{"compound": "B4 ZnO", "system": "-0.5% strain applied along the [1-100] axis", "method": "rigid-ion Morse (force field)", "remark": "without LO-TO splitting", "highest phonon wavenumber at q = 0 (without LO–TO splitting) [cm⁻¹]": 660, "expt.": "ZnO (P63mc): highest zone-centre phonon = 552 cm⁻¹ (the silent B1 mode, at 10 K, by inelastic neutron scattering, on a single crystal)"}